Crystal & Space group & Case & Functional & Remark & Largest spin moment on one atom [μB] & experiment \\
\hline
BaFeAsO₆ & P312 & using the BaRuAsO₆ cell parameters & r²SCAN+rVV10 & - & 2.521 & - \\
nickel tungsten oxide (NiWO₄) & P2/c & - & vdW-DF2 & not the ground state & 1.572 & ordered moment 2.25 μB (single crystal, for Ni, single-crystal neutron diffraction) \\